Simulation summary

- anatase-type SnO<sub>2</sub>, biaxial ε<sub>∥</sub> = +1.2%, (001) plane: revPBE+D3(BJ) volume 14.1 Å³ per atom; vs measured: unstrained SnO2 (P42/mnm): volume = 11.92 Å³/atom (diffraction)
- ScGaSi<sub>2</sub>O<sub>7</sub> [C2, no. 5]: SevenNet-l3i5 (machine-learned potential) (remark: without LO-TO splitting) highest zone-center phonon 1091 cm⁻¹
- Si: DFT-r2SCAN volume 20.2 Å³ per atom; vs measured: volume = 20.02 Å³/atom (298 K, diffraction)
- Ga3ScAl2N6 [P31m], +1% biaxial strain in the (0001) plane: PET-OMat-S (machine-learned potential) volume 11.9 Å³ per atom
- LiScHfZrO<sub>6</sub> [I-4, no. 82]: DFT-PBE hole mass (harmonic mean over directions) 1.269 m_e
- GaHfP2F [P-6m2]: PET-MAD-S 1.6 (machine-learned potential) (remark: without LO-TO splitting) highest zone-center phonon 424 cm⁻¹
- gamma-MoC [P-6m2], +1.5% shear strain between [1-100] and [11-20]: PET-OMAD-S (machine-learned potential) lowest optical phonon at the zone centre (negative if imaginary) 578.7 cm⁻¹
- YScInN<sub>3</sub> [I4mm, no. 107], biaxial ε<sub>∥</sub> = -2%, (100) plane: PET-OMAD-S (machine-learned potential) volume 12.4 Å³ per atom
- ZnSnO<sub>2</sub> [P4mm, no. 99]: MACE-MPA-0+D3(BJ) (machine-learned potential) elastic constant C11 101.2 GPa, elastic constant C12 63.90 GPa, elastic constant C13 6.47 GPa, elastic constant C33 17.63 GPa, elastic constant C44 -1.99 GPa
- LiCoSc<sub>2</sub> [Fm-3m, no. 225]: DFT-r2SCAN bulk modulus 79 GPa
- GaSn [I-4m2, no. 119]: DFT-r2SCAN calculated band gap 0.00 eV
- Ga<sub>4</sub>AlAs<sub>5</sub> [Imm2, no. 44], -2.25% uniaxial strain parallel to [100]: SevenNet-0 (machine-learned potential) energy relative to the unstrained cell 2.874 meV/atom, uniaxial stress, positive in tension -1.719 GPa
- NbMoS<sub>4</sub> [P-6m2, no. 187], +1.5% uniaxial strain parallel to [11-20]: rev-vdW-DF2 volume 18.9 Å³ per atom
- GaVC2 [P6_3mc]: DFT-HSE06 calculated band gap 0.90 eV
- GaSe [Fm-3m]: optB88-vdW volume 21.7 Å³ per atom; vs measured: GaSe (P63/mmc): volume = 24.24 Å³/atom (diffraction)
- Ni3Sb [R-3m]: DFT-PBE density of states within about 0.2 eV of the Fermi level 1.440 states/eV per atom, mean Fermi velocity 1.872 10⁵ m/s, spin polarisation near the Fermi level -56.61 %, largest spin moment on one atom 0.570 μB
- NiZrO3 [R-3]: DFT-PBEsol magnetic moment 0.00 μB per atom
- MoH [P4<sub>2</sub>/mmc, no. 131]: DFT-PBEsol lowest optical phonon at the zone centre (negative if imaginary) 117.6 cm⁻¹
- Al2Ga4P3As3 [P1], -3% uniaxial strain along [010]: DFT-r2SCAN volume 21.2 Å³ per atom
- GeSi<sub>5</sub> [Imm2, no. 44], P = 2 GPa: PBE+SOC calculated smallest direct gap 0.985 eV
- KScTi<sub>2</sub>O<sub>6</sub> [Amm2, no. 38]: DFT-PBEsol (remark: doubtful: it includes the strain energy of another functional's geometry) formation energy -2.95 eV per atom
- HfCoNi2Si4 [Pm], +0.8% uniaxial strain along [100]: DFT-PBE lattice constant a 5.055 Å, lattice constant b 3.425 Å, lattice constant c 6.611 Å, density 7.029 g/cm³, mean distance to the nearest neighbour 2.352 Å, shortest distance from Hf to its first shell of neighbours 2.728 Å
- Ti4C3N [R-3m], +1.5% biaxial strain in the (0001) plane: GFN1-xTB (tight binding) volume 9.8 Å³ per atom
- ZrSnS<sub>2</sub>Se<sub>2</sub> [C2, no. 5], -3% uniaxial strain parallel to [010]: DFT-PBE volume 33.3 Å³ per atom